Calculated properties

GGA-PBEsol run on SrSbO3 (C2/m) finished: E_form = -2.15 eV per atom
PET-OMAD-S (machine-learned potential) run on δ′-Ti2N (I41/amd), +2.25% biaxial strain in the (110) plane finished: volume = 12.7 Å³/atom [experiment: unstrained Ti2N (I41/amd): volume = 12.58 Å³/atom (diffraction)]
HISS run on GaB2NP2 (P3m1, no. 156) finished: volume = 11.5 Å³/atom
HSE run on Pb3Mg2Se2Te3 (R3m, no. 160) finished: theoretical Eg = 1.02 eV
GGA-PBEsol run on AgCuZnSnTe4 (C2, no. 5) finished: theoretical Eg = 0.00 eV
r²SCAN run on Sb2WO6 (C2/m, no. 12) finished: reciprocal of the direction-averaged inverse hole effective mass = 2.550 m₀
GGA-PBEsol run on FrAg2CuS2 (C2/m, no. 12) finished: E_form = -0.44 eV per atom
PBEsol+DMFT run on HfMoVTe6 (P3m1, no. 156) finished: largest long-lived d-shell local moment in the paramagnetic state = 1.358 μB, largest unscreened (instantaneous) d-shell local moment = 2.268 μB, mass enhancement factor = 1.833